Calculated properties

GaAgMg2Ba (space group I4mm, #107) was studied in AM05 (remark: doubtful: it relaxed to a cell whose proportions differ from the given one's by over 8%), where its average volume per atom equals 25.7 Å^3/atom.

Within r2SCAN meta-GGA, Al4PAs3 (space group P-4m2, #115) (+3% biaxial strain parallel to (001)) is found to have an average volume per atom of 22.9 Å^3/atom.

Sr3AsBr3 (space group Pm-3m, #221) was studied in HSE06 hybrid DFT, where its average volume per atom equals 35.1 Å^3/atom.

BaSe2S (space group Cc, #9) was studied in PET-MAD-S 1.6+D3(BJ) (machine-learned potential) (remark: doubtful: it relaxed to a cell whose proportions differ from the given one's by over 8%), where its average volume per atom equals 32.6 Å^3/atom.

NbTaBaO6 (space group Cm, #8) (+1.5% [001] uniaxial strain) was studied in r2SCAN meta-GGA, where its average volume per atom equals 15.8 Å^3/atom.

Within DFT (PBEsol), Ag4YLa3Te8 (space group P1, #1) is found to have an average volume per atom of 30.4 Å^3/atom.

Within PET-OMAD-S (machine-learned potential), PbO2 (space group I41/amd) is found to have an average volume per atom of 16.3 Å^3/atom. When PbO2 (P42/mnm) is measured, the volume is 13.88 Å³/atom (diffraction).

Ga2Al2GeSb2Te (space group C2, #5) was studied in HISS+SOC, where its average volume per atom equals 27.6 Å^3/atom.